1. zinc silicon nitride [I-42d]: PBEsol (remark: without LO-TO splitting) highest-frequency Γ mode without LO–TO splitting 883 cm^-1
2. CdZn2S2Se [C222]: PBEsol (remark: without LO-TO splitting) highest-frequency Γ mode without LO–TO splitting 311 cm^-1
3. BaCdAl [I4/mmm], using the BaMgAl cell parameters: r2SCAN (remark: without LO-TO splitting) highest-frequency Γ mode without LO–TO splitting 227 cm^-1
4. ordered BeSiP0.5As1.5 [C2]: PBEsol (remark: without LO-TO splitting) highest-frequency Γ mode without LO–TO splitting 575 cm^-1
5. Pb2CaAsBr2Cl [P4/mmm]: PET-OMAD-S (machine-learned potential) (remark: without LO-TO splitting) highest-frequency Γ mode without LO–TO splitting 152 cm^-1
6. CaRuIrAs2 [I-4m2]: PET-OMAD-S (machine-learned potential) (remark: without LO-TO splitting) highest-frequency Γ mode without LO–TO splitting 258 cm^-1
7. HfZrNiS4 [Cm], +2% isotropic strain within the (001) plane: r2SCAN (remark: without LO-TO splitting) highest-frequency Γ mode without LO–TO splitting 370 cm^-1
8. In2Ga3P3Se3 [Pmm2]: MACE-MPA-0 (machine-learned potential) (remark: without LO-TO splitting) highest-frequency Γ mode without LO–TO splitting 341 cm^-1
9. Mg3TiAg4 [P4/mmm]: HSE06 (remark: without LO-TO splitting) highest-frequency Γ mode without LO–TO splitting 251 cm^-1
10. ZrPd2Cd [Fm-3m]: r2SCAN (remark: without LO-TO splitting) highest-frequency Γ mode without LO–TO splitting 167 cm^-1
11. ordered CdSe0.25Te0.75 [Pm]: PBEsol (remark: without LO-TO splitting) highest-frequency Γ mode without LO–TO splitting 175 cm^-1
12. tantalum(IV) sulfide [R-3m]: LDA (remark: without LO-TO splitting) highest-frequency Γ mode without LO–TO splitting 384 cm^-1 [expt.: TaS2 (2H, P63/mmc): highest zone-centre phonon 404 cm⁻¹ (single crystal, 300 K, Raman spectroscopy)]
13. W2GaC [R3m]: PBEsol (remark: without LO-TO splitting) highest-frequency Γ mode without LO–TO splitting 691 cm^-1
14. ScSnIO6 [P312], +1.2% isotropic strain within the (0001) plane: PBEsol (remark: without LO-TO splitting) highest-frequency Γ mode without LO–TO splitting 603 cm^-1
15. GeIBr2 [C2/m], at 2 GPa: rVV10 (remark: without LO-TO splitting) highest-frequency Γ mode without LO–TO splitting 299 cm^-1
16. BaO3 [Aea2], under 7.5 GPa: PBEsol (remark: without LO-TO splitting) highest-frequency Γ mode without LO–TO splitting 944 cm^-1
17. CdMg2S2Se [R3m], under 4 GPa: HSE06 (remark: without LO-TO splitting) highest-frequency Γ mode without LO–TO splitting 371 cm^-1
18. dihafnium sulfide [P63/mmc], -0.75% isotropic strain within the (0001) plane: PBEsol (remark: without LO-TO splitting) highest-frequency Γ mode without LO–TO splitting 327 cm^-1
19. MoGeSi [I4mm]: PBEsol (remark: without LO-TO splitting) highest-frequency Γ mode without LO–TO splitting 362 cm^-1
20. ordered CuS0.25Se0.25Te0.5 [P3m1], +3% isotropic strain within the (10-10) plane: MACE-MPA-0 (machine-learned potential) (remark: without LO-TO splitting) highest-frequency Γ mode without LO–TO splitting 246 cm^-1
21. gold monoiodide [Cmme]: HSE06+D3(BJ) (remark: without LO-TO splitting) highest-frequency Γ mode without LO–TO splitting 207 cm^-1
22. ordered Hg0.6Zn0.4S [R3m]: PBEsol (remark: without LO-TO splitting) highest-frequency Γ mode without LO–TO splitting 329 cm^-1
23. Ba2Ag5AsSe5S [Cm]: r2SCAN (remark: without LO-TO splitting) highest-frequency Γ mode without LO–TO splitting 246 cm^-1
24. Au2N2C2SO [Pm], +1% isotropic strain within the (001) plane: r2SCAN+D3(BJ) (remark: without LO-TO splitting) highest-frequency Γ mode without LO–TO splitting 2264 cm^-1